First-principles data

## SiGe (Cm), neutral Si-on-Ge antisite (site 4 of 6), 36-atom cell
hybrid DFT (HSE06) results
calculated maximum bandgap in the neighbourhood of the Fermi energy: 1.109 eV
calculated E_LUMO − E_HOMO: 1.109 eV
expt.: Si0.5Ge0.5 (alloy, amorphous): optical gap = 1.45 eV (film, hydrogenated a-Si,Ge:H, about 50 at.% Ge, glow discharge, Tauc plot)

## rhombohedral InGaZnO4 (R3m, no. 160)
HSE06@PBE results
calculated band-gap energy: 3.1 eV
expt.: InGaZnO4 (R-3m): band gap = 3.5 eV (single crystal)

## Mg2SnSiN4 (Pc)
DFT-PBEsol results
mean separation ⟨d⟩ between tin and its 4 closest neighbors: 2.042 Å

## Hf4SeS7, sheet
DFT-PBE results
remark: doubtful: it includes the strain energy of another functional's geometry
E_mix (reference: HfSe2 and HfS2 sheets of the same type): 0.068 meV atom⁻¹

## BaCuB2O5 (C2), neutral H interstitial, 27-atom cell
PBE+D3 results
remark: doubtful: the moment doesn't fit the electron count, so bands are partly filled on this k-mesh
total spin moment ms of the cell: 1.595 μ_B
maximum site-projected spin moment: 0.531 μ_B

## orthorhombic MnFeP2 (Pmn2_1, no. 31)
DFT-PBEsol results
net spin moment: 0.2 μB per atom

## tetragonal SnPbO2 (P4/nmm, no. 129), free-standing 2D crystal, 2 layers
rev-vdW-DF2 results
calculated minimum vertical band gap: 2.217 eV

## hexagonal Au2AgSn (11-20) (P-6m2, no. 187), 8.3 Å film
PBEsol+D3(BJ) results
electronic density of states near the Fermi level (within about 0.2 eV): 0.286 states/eV per atom

## MnP-type CoAs
DFT-PBEsol results
a-axis lattice constant: 5.245 Å
lattice parameter b: 3.426 Å
unit cell dimension c: 5.729 Å
mass per unit volume: 8.637 g/cm^3
average nearest-neighbor distance: 2.280 Å
minimum interatomic distance: 2.280 Å
expt.: a = 5.286, b = 3.488, c = 5.867 Å (diffraction, on the paper's own axes), density = 8.22 g/cm³ (300 K)

## tetragonal NbAs (I4_1md, no. 109)
DFT-PBE results
average volume per atom: 18 Å^3/atom
expt.: volume = 17.39 Å³/atom (diffraction)

## marcasite FeS2 (Pnnm), neutral H interstitial, 24-atom cell
DFT-PBE results
remark: doubtful: the moment doesn't fit the electron count, so bands are partly filled on this k-mesh
calculated maximum bandgap in the neighbourhood of the Fermi energy: 0.655 eV
calculated E_LUMO − E_HOMO: 0.000 eV

## orthorhombic Si5Ge4Sn (Imm2, no. 44)
GFN1-xTB (tight binding) results
K0: 76 GPa

## rhombohedral GaAlN2 (R-3m, no. 166), point defect C(N), 7.14% C
DFT-PBEsol results
total spin moment ms of the cell: 0.925 μ_B
maximum site-projected spin moment: 0.231 μ_B

## ZnGeN2 (R3m)
DFT-PBEsol results
average volume per atom: 11 Å^3/atom
expt.: ZnGeN2 (Pna21): volume = 11.40 Å³/atom (diffraction)

## orthorhombic PdNiGeSi (Pmn2_1, no. 31)
PET-OMat-S (machine-learned potential) results
remark: without LO-TO splitting
maximum zone-center phonon frequency (no LO-TO splitting): 399 1/cm

## ε-Ni3N (11-20), 11.5 Å film
DFT-PBE results
work function Φ: 4.5 eV

## triclinic Ga3Al9O16N2 (P1, no. 1), middle pair
DFT-PBEsol results
calculated maximum bandgap in the neighbourhood of the Fermi energy: 2.309 eV
calculated E_LUMO − E_HOMO: 0.961 eV

## 3R-GaSe, neutral point defect V(Ga) (site 2 of 2), 28-atom cell
PBE+D3(BJ) results
avg. 1NN radial relaxation around the defect (+ outward, − inward): -0.351 Å
greatest distance moved by any host atom: 1.224 Å

## orthorhombic Na4AgCl5 (Immm, no. 71)
PBE0@PBE results
calculated band-gap energy: 5.0 eV

## rhombohedral Al8P4SbAs3 (R3m, no. 160)
DFT-PBEsol results
average volume per atom: 22 Å^3/atom

## beta-tin-type InSb (100) (I-4m2, no. 119), 11.6 Å film
DFT-PBEsol results
work function Φ: 4.4 eV
expt.: InSb (zinc blende, F-43m): work function = 4.77 eV

## rhombohedral Sc2O3 (R-3c, no. 167)
DFT-PBE results
average volume per atom: 12 Å^3/atom
expt.: Sc2O3 (Ia-3): volume = 11.96 Å³/atom (diffraction)

## Ta3NbS8, free-standing 2D crystal
DFT (r2SCAN) results
remark: doubtful
electronic density of states near the Fermi level (within about 0.4 eV): 0.545 states/eV per atom

## Mg2SnS3 (P-3m1), (10-10) surface, 16.4 Å film
optB86b-vdW results
remark: doubtful: it includes the strain energy of another functional's geometry
surface energy per unit area: 0.9 J/m^2